Simulation summary

Sn2SeTe, isolated sheet by MACE-MPA-0 (machine-learned potential) → formation energy -0.32 eV/atom
Sb2Se2Te (R-3m), +1% biaxial strain in the (0001) plane by PBE+D3 → volume 29.8 Å³/atom [experiment: unstrained Sb2Se2Te (R3m): volume 28.79 Å³/atom (diffraction)]